CeZn (Pm-3m): theory against experiment

Band gap. Calculations give 0.00 eV with r²SCAN. Measurements give 0 eV (CsCl type, a metal, no gap).

Volume. Calculations give 24.9 Å³/atom with r²SCAN. Experiment gives 25.33 Å³/atom (diffraction).